First-principles data

* NaSbF6 (space group Fm-3m): DFT (PBEsol) computed band gap 5.02 eV
* ordered Al0.25In0.75N (space group P-43m): MS2 mean electron effective mass 0.07 m_e
* Ag2CuTi (space group P3m1): PET-OMat-S (machine-learned potential) lowest optical phonon at the zone centre (negative if imaginary) 49.42 cm⁻¹
* Al2InN3 (space group P-3m1): r2SCAN0 computed band gap 5.05 eV
* GaAl2P3 (space group Imm2): HSE06@PBE computed smallest direct gap 2.634 eV
* MgZn2O3 (space group I-4m2), +2% biaxial strain in the (100) plane, other dimensions held: PET-MAD-S 1.6 (machine-learned potential) energy relative to the unstrained cell 8.973 meV/atom, mean in-plane stress, positive in tension 5.868 GPa
* B4 ZnO, -2.25% biaxial strain in the (0001) plane: DFT-LDA hole mass (harmonic mean over directions) 0.459 m_e, energy relative to the unstrained cell 8.784 meV/atom, mean in-plane stress, positive in tension -5.459 GPa; vs expt.: unstrained ZnO (wurtzite, P63mc): hole mass = 0.59 m_e
* rock-salt SrS (space group Fm-3m): DFT (PBEsol) mean lattice thermal conductivity at 300 K 12.75 W/(m K), mean lattice thermal conductivity at 300 K with a single isotope of each element 12.87 W/(m K)
* ordered K0.25Na0.75I (space group Pm-3m): PET-OMAD-S (machine-learned potential) shear modulus (Hill average) 7.48 GPa, Young's modulus (Hill average) 18.99 GPa, highest zone-centre vibration of the computed cell 151.2 cm⁻¹, energy of mixing from NaI and KI in the Fm-3m structure 23.08 meV/atom, Poisson's ratio (Hill average) 0.270, longitudinal speed of sound in a polycrystal 2.579 km/s
* cubic diamond (C), at 15 GPa: DFT (PBEsol) volume 5.4 Å³/atom; vs expt.: C (Fd-3m) at ambient pressure: volume = 5.67 Å³/atom (323 K, diffraction)
* TiRuNiAl (space group P4mm): AM05 formation energy -0.65 eV/atom
* In2ScN3 (space group P-3m1): DFT (PBEsol) mean electron effective mass 0.16 m_e